According to DFT-HSE06, MgB₂C₂ (Ibam) has a calculated least direct gap of 1.55 eV.
At the DFT-HSE06 level, Pr₂VO₄(AsO₄) (I4̄m2) (remark: 4f levels left out) shows a calculated least direct gap of 5.09 eV.
Measurements on SrGeO3 (cubic perovskite, Pm-3m) find a smallest direct gap of 3.5 eV. According to DFT-HSE06, SrGeO₃ (strontium metagermanate) (P2₁/c) has a calculated least direct gap of 5.14 eV.
According to DFT-HSE06, spinel zinc indate has a calculated least direct gap of 2.97 eV.
When ZnS0.2Se0.8 (P63mc) is measured, the band gap is 2.84 eV (nanostructure, UV-vis absorption edge). At the DFT-HSE06 level, Zn5Se4S (R3m) shows a calculated least direct gap of 2.51 eV and a calculated band gap with spin-orbit coupling of 2.37 eV.
According to DFT-HSE06, LiSbO₃ (lithium metaantimonate) (R3̄) has a calculated least direct gap of 5.10 eV and a calculated band gap with spin-orbit coupling of 4.90 eV.
According to DFT-HSE06, ordered AgGaSe₀.₅S₁.₅ (C2) has a calculated least direct gap of 2.03 eV and a calculated band gap with spin-orbit coupling of 2.01 eV.
According to DFT-HSE06, Ca₃Zr₂O₇ (Cmcm) has a calculated least direct gap of 5.04 eV.
At the DFT-HSE06 level, ZnIn₂GeN₄ (Pc) shows a calculated least direct gap of 1.66 eV and a calculated band gap with spin-orbit coupling of 1.66 eV.
At the DFT-HSE06 level, Hg2CdSe3 (Cc) shows a calculated least direct gap of 0.38 eV.
According to DFT-HSE06, ordered Mg₀.₇₅Zn₀.₂₅S (P4̄3m) has a calculated least direct gap of 4.14 eV.
According to DFT-HSE06, Na₂BaTa₂O₇ (I4/mmm) has a calculated least direct gap of 3.92 eV and a calculated band gap with spin-orbit coupling of 3.55 eV.
As measured, Fe2O3 (R-3c) has a smallest direct gap of 2.58 eV (corundum, photoelectrochemical spectral response) and a density of 5.2749 g/cm³ (rhombohedral, 300 K). According to DFT-HSE06, alpha-iron sesquioxide (R3̄c) has a calculated least direct gap of 3.44 eV, a density of 5.28 g/cm³ and an energy above competing phases of -114 meV/atom.
At the DFT-HSE06 level, HgZnS2 (R3m) shows a calculated least direct gap of 1.42 eV.
According to DFT-HSE06, LaAgOS (P4/nmm) has a calculated least direct gap of 2.41 eV.
At the DFT-HSE06 level, BiInO₄ (Cmmm) shows a calculated least direct gap of 0.80 eV.
At the DFT-HSE06 level, Cd(C₄H₃O₂N₂)Cl·H₂O (P2₁/c) shows a calculated least direct gap of 5.35 eV and a calculated band gap with spin-orbit coupling of 5.35 eV.
Experimentally, Al2O3 (α, R-3c) has a band gap of 8.8 eV (300 K). According to DFT-HSE06, kappa-aluminium oxide has a calculated least direct gap of 7.00 eV.
When Mg0.25Zn0.75Te (alloy, F-43m) is measured, the band gap is 2.4 eV (UV-vis-NIR transmittance). At the DFT-HSE06 level, ordered Mg₀.₂₅Zn₀.₇₅Te (Pmn2₁) shows a calculated least direct gap of 2.50 eV and a calculated band gap with spin-orbit coupling of 2.19 eV.
According to DFT-r2SCAN, HfSnO4 (P2/c) has a calculated least direct gap of 4.19 eV.
At the DFT-HSE06 level, Ti₃GeO₈ (C222) shows a calculated least direct gap of 3.96 eV.
Experiment gives CdGeP2 (I-42d) a band gap of 1.8 eV. At the DFT-HSE06 level, chalcopyrite CdGeP2 (I-42d) shows a calculated least direct gap of 1.59 eV.
According to DFT-r2SCAN, Y₂Si₄CN₆ (P2₁/c) has a calculated least direct gap of 3.63 eV.
According to DFT-HSE06, AgAl₃As₂Te₂ (P4̄m2) has a calculated least direct gap of 1.66 eV.